Within r2SCAN meta-GGA, GaAlSb2 (I-42d) is found to have a V/N of 29.1 Å³/atom.
AgZn2BO4 (Pmn21) was studied in r2SCAN meta-GGA, where its V/N equals 10.5 Å³/atom.
Within r2SCAN meta-GGA, Tb$_5$AgTl$_4$ (P4/mmm) is found to have a V/N of 26.4 Å³/atom.
In$_6$ReO$_{12}$ (R-3) was studied in r2SCAN meta-GGA, where its V/N equals 12.3 Å³/atom.
Within HSE06 hybrid DFT, AgCuZnGeTe$_4$ (I-4) is found to have a V/N of 29.1 Å³/atom.
Within r2SCAN meta-GGA, Ca$_2$Cu$_2$Sn$_3$ (Cmcm) is found to have a V/N of 23.1 Å³/atom.
CaTi$_2$SnO$_6$ (Pmc2$_1$) was studied in r2SCAN+rVV10, where its V/N equals 11.8 Å³/atom.
LaCu$_2$Al$_4$Si (Pmm2) was studied in r2SCAN meta-GGA, where its V/N equals 17.7 Å³/atom.
Sr$_3$AgZn (P2$_1$/m) was studied in r2SCAN meta-GGA, where its V/N equals 35.5 Å³/atom.
ZnGa2SnP4 (I-42m) was studied in r2SCAN meta-GGA, where its V/N equals 21.4 Å³/atom.
Within r2SCAN+rVV10, beta-SnSe is found to have a V/N of 26.4 Å³/atom. Experimentally, SnSe (Fm-3m) has a volume of 27.27 Å³/atom (diffraction).
Y$_3$InN (Pm-3m) was studied in r2SCAN meta-GGA, where its V/N equals 22.2 Å³/atom.
LaBiO$_2$I$_2$ (P4mm) was studied in r2SCAN+D4, where its V/N equals 25.8 Å³/atom.
Within HSE06 hybrid DFT, NdPa$_2$O$_6$ (P-3m1) is found to have a V/N of 13.7 Å³/atom.
Si$_2$BP (I-42d) was studied in r2SCAN+rVV10, where its V/N equals 15.1 Å³/atom.
Mn$_5$Ge (Cmmm) was studied in r2SCAN meta-GGA, where its V/N equals 14.8 Å³/atom.